First-principles data

Sr7CoMn4Sb4O24 [P1] by HSE06 => computed Eg 2.36 eV
MgTa2O6 [P42/mnm] by HSE06 => computed Eg 4.44 eV; vs observed: optical gap 4.28 eV (at an unstated temperature, from the absorption edge in transmission, on a single crystal)
HgAs2O6 [P-31m] by HSE06 => computed Eg 2.64 eV
palladium antimonide (Pd15Sb) [P4/mmm] by r2SCAN => computed Eg 0.00 eV
Rb2TiO3 [Cmce] by HSE06 => computed Eg 5.67 eV
Cu3VTe3Se [R3m] by HSE06 => computed Eg 1.11 eV
Zn3TeSe2 [Cc] by DD-r²SCANH with spin-orbit coupling => computed Eg 2.43 eV
thulium copper germanide (TmCu2Ge2) [I4/mmm] by r2SCAN (remark: 4f levels left out) => computed Eg 0.00 eV
Hf2Se3S3 [Pm] by r²SCAN+rVV10 => computed Eg 0.56 eV
thulium molybdenum oxide (Tm2MoO6) [C2/c] by HSE06 (remark: 4f levels left out) => computed Eg 3.28 eV
AuAsI [P-1] by HSE06 => computed Eg 1.14 eV
potassium sodium indium phosphide (K2NaInP2) [Ibam] by DD-r²SCANH with spin-orbit coupling => computed Eg 2.34 eV
barium titanium oxide (Ba2Ti3O8) [C2/m] by DD-r²SCANH with spin-orbit coupling => computed Eg 5.11 eV
Tl2Hg3Se4 [C2/c] by HSE06 => computed Eg 1.80 eV; vs observed: optical gap 1.57 eV (at an unstated temperature)
HfZrSeS5 [Pm] by DD-r²SCANH with spin-orbit coupling => computed Eg 2.12 eV
Ga8P8TeSe31 [P1] by HSE06 => computed Eg 2.03 eV